{"formula": "Ba5Se3STe", "sg": "Imm2", "xc": "LDA", "remark": "doubtful: it includes the strain energy of another functional's geometry", "formation energy [eV/atom]": -2.16}
{"formula": "Zr5ZnSn3", "sg": "P63/mcm", "case": "Hg_Zn, substituted fraction x = 1/4", "xc": "MS-B86bl", "density of states within about 0.4 eV of the Fermi level [states/eV per atom]": 0.722}
{"formula": "Zr2ZnAl", "sg": "I4/mmm", "xc": "HISS", "calculated band gap [eV]": 0.00}
{"formula": "HfPt6Ag", "sg": "P4/mmm", "case": "Ag_Pt^× (next to 2 Ag, 2 Hf and 8 Pt), 32-atom simulation cell", "xc": "r2SCAN", "density of states within about 0.4 eV of the Fermi level [states/eV per atom]": 0.702}
{"formula": "D024 TiPt3", "sg": "P63/mmc", "case": "(0001) surface, 15.7 Å film", "experimental value": "TiPt3 (Pm-3m): work function 5.02 eV (single crystal, (111) face, ultraviolet photoelectron spectroscopy)", "xc": "optB88-vdW", "work function [eV]": 5.52}
{"formula": "Zn3S2Te", "sg": "P63mc", "xc": "PBEsol", "volume [Å³/atom]": 21.9}
{"formula": "Zr2TiS4Se2", "sg": "Cm", "case": "sheet, 2 layers", "xc": "HSE03", "remark": "doubtful", "electron affinity [eV]": 5.28}
{"formula": "Sr3SeTe2", "sg": "C2/m", "xc": "DD-PBE0", "calculated widest gap near the Fermi level [eV]": 2.748, "calculated gap between filled and empty levels [eV]": 2.748}
{"formula": "Mg2Cd2SeTe3", "sg": "C2", "case": "neutral Te vacancy (site 1 of 3), 32-atom cell, from the pure elements", "xc": "PET-OMat-S (machine-learned potential)", "formation energy [eV]": 2.77}
{"formula": "Ge3Si6C", "sg": "R3m", "case": "(11-20) surface, 7.5 Å film", "xc": "HSE06", "remark": "doubtful: it includes the strain energy of another functional's geometry", "surface energy [J/m2]": 1.02}
{"formula": "BiSbTe3", "sg": "R3m", "case": "2D sheet, 3-layer stack", "xc": "rev-vdW-DF2", "remark": "doubtful", "electron affinity [eV]": 4.75}
{"formula": "PdTa2Te6", "sg": "C2/m", "xc": "r2SCAN+rVV10", "density of states within about 0.4 eV of the Fermi level [states/eV per atom]": 0.266}
{"formula": "SnSb4Se7", "sg": "P-3m1", "case": "As_Se (site 4 of 4), substituted fraction x = 1/28", "xc": "LDA", "calculated gap between filled and empty levels [eV]": 0.000}
{"formula": "Ni4SnSiO8", "sg": "F-43m", "xc": "r2SCAN", "volume [Å³/atom]": 10.2}
{"formula": "Zr3RhN", "sg": "Cmcm", "case": "(110) surface, 9.4 Å film", "xc": "PBEsol", "surface energy [J/m2]": 2.17}
{"formula": "černýite (Cu2CdSnS4)", "case": "Ge_Cd, substituted fraction x = 1/4", "xc": "r2SCAN", "onset of strong absorption (10 per μm) [eV]": 1.481, "reflectance at 589 nm [%]": 25.11, "refractive index at 589 nm": 2.799, "extinction coefficient at 589 nm": 0.720, "refractive index at 193 nm": 2.230, "extinction coefficient at 193 nm": 1.861}